DFT results

Within SCAN, V4Ga2PN (P-3m1) (1/1 superlattice) is found to have a calculated VBM–CBM gap of 0.0 eV.

Within revPBE+D3(BJ), a sheet of Al2SeS (two layers, parallel, Se over a hollow) is found to have a calculated VBM–CBM gap of 1.8 eV.

WSeTe (P-6m2) was studied in DFT-LDA, where its calculated VBM–CBM gap equals 0.7 eV.

Within HSE06@PBE, ZnCdC2O6 (R32) (2 + 2 superlattice) is found to have a calculated VBM–CBM gap of 5.2 eV.

Within PBE0@PBE, ZnCdHg2S4 (Pm) (1 + 1 superlattice) is found to have a calculated VBM–CBM gap of 2.0 eV.

Within HSE06@PBE, a two-dimensional crystal of ZrSSe is found to have a calculated VBM–CBM gap of 1.5 eV.

Within DFT (PBE), a two-dimensional crystal of TaS2 (double layer, interlayer rotation 180°, S at the Ta top site) is found to have a calculated VBM–CBM gap of 0.0 eV.

Within DFT-LDA, MoNiCuIr (Pmmm) is found to have a calculated VBM–CBM gap of 0.0 eV.

Within GLLB-SC, KNbO3 (Amm2) is found to have a calculated VBM–CBM gap of 4.4 eV.

A two-dimensional crystal of WSSe (2L, θ = 0°, Se-over-hollow registry) was studied in HSE06@PBE, where its calculated VBM–CBM gap equals 1.6 eV.

A two-dimensional crystal of SnS2 (bilayer, parallel stacking, S above subsurface S) was studied in PBE+D3(BJ), where its calculated VBM–CBM gap equals 1.5 eV.

Within PBE0, cubic AlP is found to have a calculated VBM–CBM gap of 3.1 eV. In experiments on it, the band gap is 2.45 eV (300 K, indirect absorption edge).

Cd3SSeTe (Cm) was studied in r2SCAN meta-GGA, where its calculated VBM–CBM gap equals 0.9 eV.

matlockite-type BaFI (P4/nmm) was studied in HSE06@PBE, where its calculated VBM–CBM gap equals 5.0 eV.

A two-dimensional crystal of MnBi2Te4 was studied in HSE03, where its calculated VBM–CBM gap equals 1.3 eV.

TaNbN2 (Pmma) was studied in WC, where its calculated VBM–CBM gap equals 0.0 eV.

RuCo4 (C2/m) was studied in DFT (PBEsol), where its calculated VBM–CBM gap equals 0.0 eV.

Within TPSS, CaCl2-type CaBr2 is found to have a calculated VBM–CBM gap of 4.9 eV.

Within HSE06@PBE, Al2SbAs (P-4m2) (1/1 superlattice) is found to have a calculated VBM–CBM gap of 1.3 eV.

Within SCAN, MnCoP4 (P2/m) is found to have a calculated VBM–CBM gap of 0.0 eV.

Na6ZnAl2 (C2/m) was studied in DFT (PBE), where its calculated VBM–CBM gap equals 0.0 eV.

YInN2 (R-3m) was studied in DFT (PBE), where its calculated VBM–CBM gap equals 1.9 eV.

SnGe3TeSe2S (Pm) (3/3 superlattice) was studied in SCAN, where its calculated VBM–CBM gap equals 0.3 eV.

Within DFT (PBEsol), calcite-type GaBO3 (R-3c) is found to have a calculated VBM–CBM gap of 4.2 eV.